Calculated properties

formula & space group & system & theory & remark & result & measured \\
\hline
FeIr3 & Pm-3m & Sb substituting for Fe, 1 in 8 & DFT (r2SCAN) & - & electronic density of states near the Fermi level (within about 0.4 eV) 0.858 states/eV per atom; spin polarisation of the electronic states near the Fermi level 21.62 %; net spin magnetisation per cell 26.03 μ_B; highest spin moment of any atom 3.299 μ_B & - \\
tantalum tungsten molybdenum sulfide Ta₂WMoS₈ & P6̄m2 & - & DFT (r2SCAN) & doubtful: it includes the strain energy of another functional's geometry & heat of formation -1.05 eV atom⁻¹ & - \\
2H-CuO₂Sc & P6₃/mmc & W_Sc defect, 25% W doping & hybrid DFT (HSE06) & - & theoretical maximum bandgap in the neighbourhood of the Fermi energy 0.266 eV; theoretical E_gap (HOMO-LUMO) 0.000 eV & undoped CuO2Sc (3-layer polytype, R-3m): optical gap 3.88 eV (powder, UV-vis absorption spectra) \\
Sc2InGa2N5 & C2/m & (010) surface, 9.0 Å film & PET-OMat-S (machine-learned potential) & - & E_surf 0.77 J/m² & - \\